Simulation summary

c-BAs, at 6 GPa by PET-OMAD-S (machine-learned potential) => volume 13 Å³ per atom; vs experimental value: BAs (F-43m) at ambient pressure: volume 13.63 Å³/atom (diffraction)
intermetallic Mo₃In in Pm3̄n by r2SCAN => volume 16 Å³ per atom
LiSrAs (lithium strontium arsenide) in P6̄m2 by rSCAN => volume 24 Å³ per atom; vs experimental value: LiSrAs (Pnma): volume 23.13 Å³/atom (295 K, diffraction)
Ti₅VAl₂C₄ (titanium vanadium aluminum carbide) in P3m1 by PBEsol => volume 12 Å³ per atom